Computed values

| Formula | Space group | experiment | Functional | Net magnetic moment [μB per atom] |
|---|---|---|---|---|
| 1T-HfS2 | P-3m1 | - | vdW-DF3-opt2 | 0.00 |
| orthorhombic Ge2 Zr1 | Fddd | - | DFT-r2SCAN | 0.00 |
| Na3PdAs3 | C2/m | - | DFT-r2SCAN | 0.00 |
| BeTe | F-43m | - | DFT-r2SCAN | 0.00 |
| cubic Ni6 Te1 Y12 | Im$\bar{3}$ | - | DFT-r2SCAN | 0.00 |
| rhombohedral B1 O2 Rb1 | R$\bar{3}$c | - | DFT-r2SCAN | 0.00 |
| orthorhombic Bi2 Te1 Y3 | Immm | - | r²SCAN+rVV10 | 0.00 |
| orthorhombic Au4 Ga7 Y3 | Immm | - | DFT-r2SCAN | 0.00 |
| double perovskite La$_2$MgGeO$_6$ | - | - | DFT-r2SCAN | 0.00 |
| YCo4B | P6/mmm | saturation moment per atom = 0.47 μB (4.2 K, magnetization isotherms up to 9 T) | revTPSS | 0.62 |
| tetragonal K3 Na1 Se8 Sn3 | P4/nbm | - | DFT-r2SCAN | 0.00 |
| triclinic Fe1 S6 Ta2 | P1 | - | r²SCAN+U+rVV10 | 0.00 |